cubic ScNi₂ [Fd-3m, cubic] | DFT-PBE | length of lattice vector a 6.911 Å | D_calc 6.534 g/cc | average nearest-neighbor distance ⟨dNN⟩ 2.584 Å; vs measured: a = 6.906 Å (diffraction)
trigonal WMoS₂Te₂ [P3m1, trigonal], (0001) plane strained biaxially by -2% | PBE+D3(BJ) | length of lattice vector a 3.247 Å | cell parameter along the c axis 26.02 Å | D_calc 8.375 g/cc | average nearest-neighbor distance ⟨dNN⟩ 2.531 Å | distance from sulfur to the closest atom in its first coordination shell 2.401 Å | maximum first-shell S–neighbour separation r_max 2.426 Å
monoclinic Mn₃NiF₈ [P2/m, monoclinic] | DFT-PBEsol | length of lattice vector a 4.791 Å | b 3.208 Å | cell parameter along the c axis 9.590 Å | D_calc 4.230 g/cc | average nearest-neighbor distance ⟨dNN⟩ 2.048 Å | conventional unit cell angle β 90.19 degrees
Al2PSb [R3m], -2.4% biaxial strain in the (11-20) plane | DFT-PBEsol | length of lattice vector a 4.050 Å | cell parameter along the c axis 19.76 Å | D_calc 3.595 g/cc | average nearest-neighbor distance ⟨dNN⟩ 2.415 Å | distance from aluminum to the closest atom in its first coordination shell 2.340 Å | maximum first-shell Al–neighbour separation r_max 2.615 Å
CoAuAl3 [P3m1], +2% uniaxial strain along [0001] | DFT (LDA) | length of lattice vector a 4.072 Å | cell parameter along the c axis 5.177 Å | D_calc 7.523 g/cc | average nearest-neighbor distance ⟨dNN⟩ 2.464 Å | distance from gold to the closest atom in its first coordination shell 2.563 Å | maximum first-shell Au–neighbour separation r_max 2.866 Å
fluorite-type nickel disilicide | DFT-PBEsol | length of lattice vector a 5.389 Å | D_calc 4.874 g/cc | average nearest-neighbor distance ⟨dNN⟩ 2.334 Å | distance from silicon to the closest atom in its first coordination shell 2.334 Å | maximum first-shell Si–neighbour separation r_max 2.334 Å; vs measured: a = 5.406 Å (cubic), density = 4.83 g/cm³ (cubic, 298 K)
rhombohedral Mg₂F₃Cl [R3m, rhombohedral], at a pressure of 2 GPa | DFT-PBE | length of lattice vector a 3.351 Å | cell parameter along the c axis 24.29 Å | D_calc 2.974 g/cc | average nearest-neighbor distance ⟨dNN⟩ 2.143 Å | average distance from the Mg site to its first coordination shell 2.148 Å
orthorhombic Pb₃SSeTe [Imm2, orthorhombic] | DFT-PBE | length of lattice vector a 4.408 Å | b 6.296 Å | cell parameter along the c axis 13.28 Å | D_calc 7.749 g/cc | average nearest-neighbor distance ⟨dNN⟩ 3.044 Å
InGa3O6 [Cm] | DFT-PBEsol | length of lattice vector a 11.46 Å | b 3.175 Å | cell parameter along the c axis 6.749 Å | D_calc 5.986 g/cc | average nearest-neighbor distance ⟨dNN⟩ 1.881 Å | conventional unit cell angle β 108.5 degrees
rhombohedral Si₇C₆Ge [R3m, rhombohedral] | rev-vdW-DF2 | length of lattice vector a 3.071 Å | cell parameter along the c axis 61.86 Å | D_calc 3.366 g/cc | average nearest-neighbor distance ⟨dNN⟩ 1.930 Å | distance from germanium to the closest atom in its first coordination shell 2.508 Å | maximum first-shell Ge–neighbour separation r_max 2.508 Å
trigonal MoReS₂Te₂ [P3m1, trigonal] | PBE+D3(BJ) | length of lattice vector a 3.285 Å | cell parameter along the c axis 12.86 Å | D_calc 8.311 g/cc | average nearest-neighbor distance ⟨dNN⟩ 2.506 Å
tetragonal Si₃C₂Ge [I-4m2, tetragonal], +1.6% [110] uniaxial strain | DFT-PBEsol | length of lattice vector a 3.279 Å | cell parameter along the c axis 14.75 Å | D_calc 3.789 g/cc | average nearest-neighbor distance ⟨dNN⟩ 1.995 Å | distance from germanium to the closest atom in its first coordination shell 2.318 Å | maximum first-shell Ge–neighbour separation r_max 2.318 Å
Pb2ZrTiO6 [Pmm2] | DFT-PBE | length of lattice vector a 4.034 Å | b 7.987 Å | D_calc 7.520 g/cc | average nearest-neighbor distance ⟨dNN⟩ 2.044 Å | distance from oxygen to the closest atom in its first coordination shell 1.754 Å | maximum first-shell O–neighbour separation r_max 2.126 Å
monoclinic In₂Ga₃AlAs₆ [Cm, monoclinic], +1% [100] uniaxial strain | DFT-PBEsol | length of lattice vector a 13.76 Å | b 4.098 Å | cell parameter along the c axis 11.61 Å | D_calc 5.142 g/cc | average nearest-neighbor distance ⟨dNN⟩ 2.484 Å | distance from arsenic to the closest atom in its first coordination shell 2.432 Å
trigonal Sn₃Ge₅ [P3m1, trigonal], (0001) plane strained biaxially by -1% | DFT-PBEsol | length of lattice vector a 4.198 Å | cell parameter along the c axis 13.97 Å | D_calc 5.601 g/cc | average nearest-neighbor distance ⟨dNN⟩ 2.535 Å | distance from germanium to the closest atom in its first coordination shell 2.455 Å | maximum first-shell Ge–neighbour separation r_max 2.627 Å
monoclinic Ag₂Cu₃Al₃ [C2/m, monoclinic] | DFT-r2SCAN | length of lattice vector a 9.384 Å | b 4.511 Å | cell parameter along the c axis 5.683 Å | D_calc 7.101 g/cc | average nearest-neighbor distance ⟨dNN⟩ 2.550 Å | conventional unit cell angle β 108.7 degrees
trigonal lithium zirconium nitride [P-3m1, trigonal] | DFT-PBE | length of lattice vector a 3.287 Å | cell parameter along the c axis 5.468 Å | D_calc 4.321 g/cc | average nearest-neighbor distance ⟨dNN⟩ 2.122 Å; vs measured: a = 3.285, c = 5.461 Å (powder diffraction)
GdCoAgB2 [I-4m2], at 8 GPa | DFT-PBEsol | length of lattice vector a 3.651 Å | cell parameter along the c axis 8.989 Å | D_calc 9.581 g/cc | average nearest-neighbor distance ⟨dNN⟩ 2.158 Å | distance from silver to the closest atom in its first coordination shell 2.284 Å | maximum first-shell Ag–neighbour separation r_max 2.284 Å
monoclinic Ca₂BiTaO₆ [P2₁/c, monoclinic], at a pressure of 16 GPa | DFT-PBEsol | length of lattice vector a 8.258 Å | b 5.230 Å | cell parameter along the c axis 5.708 Å | D_calc 7.627 g/cc | average nearest-neighbor distance ⟨dNN⟩ 2.053 Å | distance from bismuth to the closest atom in its first coordination shell 2.186 Å
orthorhombic Hf₂ZrVO₈ [Cmmm, orthorhombic] | DFT-r2SCAN | length of lattice vector a 6.687 Å | b 6.727 Å | cell parameter along the c axis 6.329 Å | D_calc 7.315 g/cc | average nearest-neighbor distance ⟨dNN⟩ 2.001 Å | distance from zirconium to the closest atom in its first coordination shell 2.065 Å
monoclinic Ti₂TaNb₂N₅ [C2/m, monoclinic], (010) plane strained biaxially by +1% | DFT-PBEsol | length of lattice vector a 10.23 Å | b 3.015 Å | cell parameter along the c axis 7.598 Å | D_calc 8.694 g/cc | average nearest-neighbor distance ⟨dNN⟩ 2.134 Å | distance from titanium to the closest atom in its first coordination shell 2.111 Å
rhombohedral Zr₂MnCoSe₂ [R3m, rhombohedral], (0001) plane strained biaxially by -1% | DFT-PBE | length of lattice vector a 4.119 Å | cell parameter along the c axis 20.40 Å | D_calc 7.550 g/cc | average nearest-neighbor distance ⟨dNN⟩ 2.511 Å | distance from zirconium to the closest atom in its first coordination shell 2.489 Å | maximum first-shell Zr–neighbour separation r_max 2.894 Å
SnMoSe₄, 2D slab, uniaxial strain εyy = +0.8%, y in-plane and ⊥ shortest lattice vector | DFT-PBE | length of lattice vector a 3.432 Å | b 6.742 Å | average nearest-neighbor distance ⟨dNN⟩ 2.593 Å | vertical height h between the lowest and highest atoms 3.358 Å | distance from selenium to the closest atom in its first coordination shell 2.528 Å | maximum first-shell Se–neighbour separation r_max 2.856 Å
orthorhombic Al₄PSb₃ [Pmm2, orthorhombic], (001) plane strained biaxially by +1% | DFT-PBEsol | length of lattice vector a 4.279 Å | b 8.576 Å | cell parameter along the c axis 5.902 Å | D_calc 3.866 g/cc | average nearest-neighbor distance ⟨dNN⟩ 2.534 Å | distance from antimony to the closest atom in its first coordination shell 2.648 Å
trigonal Bi₂Sb₄Te₉ [P-3m1, trigonal], (0001) plane strained biaxially by -1.5% | r2SCAN+D3(BJ) | length of lattice vector a 4.250 Å | cell parameter along the c axis 31.64 Å | D_calc 6.888 g/cc | average nearest-neighbor distance ⟨dNN⟩ 3.040 Å | distance from tellurium to the closest atom in its first coordination shell 2.990 Å | maximum first-shell Te–neighbour separation r_max 3.229 Å
trigonal GeSi₇C₈ [P3m1, trigonal], -0.75% [0001] uniaxial strain | DFT-PBE | length of lattice vector a 3.116 Å | cell parameter along the c axis 20.24 Å | D_calc 3.565 g/cc | average nearest-neighbor distance ⟨dNN⟩ 1.893 Å | distance from carbon to the closest atom in its first coordination shell 1.873 Å | maximum first-shell C–neighbour separation r_max 1.996 Å
tetragonal silver niobate [P4/mbm, tetragonal], (001) plane strained biaxially by -2% | DFT-PBEsol | length of lattice vector a 5.385 Å | cell parameter along the c axis 3.989 Å | D_calc 7.142 g/cc | average nearest-neighbor distance ⟨dNN⟩ 2.068 Å | distance from oxygen to the closest atom in its first coordination shell 1.966 Å | maximum first-shell O–neighbour separation r_max 1.995 Å; vs measured: unstrained AgNbO3 (phase not stated): density = 6.8 g/cm³ (theoretical (X-ray) density); unstrained AgNbO3 (tetragonal P4/mbm): a = 5.582, c = 3.959 Å (733 K)
orthorhombic Cr₄Ti₂Si₅ [Ibam, orthorhombic] | DFT-PBE | length of lattice vector a 7.423 Å | b 15.76 Å | cell parameter along the c axis 4.792 Å
trigonal TiCrMo₂N₄ [P3m1, trigonal], at a pressure of 2.5 GPa | DFT-PBEsol | length of lattice vector a 2.795 Å | cell parameter along the c axis 10.85 Å | D_calc 7.866 g/cc | average nearest-neighbor distance ⟨dNN⟩ 2.090 Å
orthorhombic Ge₃Si₅ [Amm2, orthorhombic], -0.8% [010] uniaxial strain | DFT (LDA) | length of lattice vector a 3.882 Å | b 7.690 Å | cell parameter along the c axis 10.98 Å | D_calc 3.631 g/cc | average nearest-neighbor distance ⟨dNN⟩ 2.357 Å | distance from silicon to the closest atom in its first coordination shell 2.343 Å
cubic LuYAl₂O₆ [Fm-3m, cubic], at a pressure of 8 GPa | DFT-PBEsol | length of lattice vector a 7.239 Å | D_calc 7.245 g/cc | average nearest-neighbor distance ⟨dNN⟩ 1.960 Å | distance from lutetium to the closest atom in its first coordination shell 2.560 Å | maximum first-shell Lu–neighbour separation r_max 2.560 Å | ΔV/V0 -3.373 %
monoclinic PdAu₄Cu₃Sn₄ [C2/m, monoclinic], -1.6% [010] uniaxial strain | DFT-PBE | length of lattice vector a 5.911 Å | b 12.98 Å | cell parameter along the c axis 5.926 Å | D_calc 11.41 g/cc | average nearest-neighbor distance ⟨dNN⟩ 2.715 Å | distance from copper to the closest atom in its first coordination shell 2.671 Å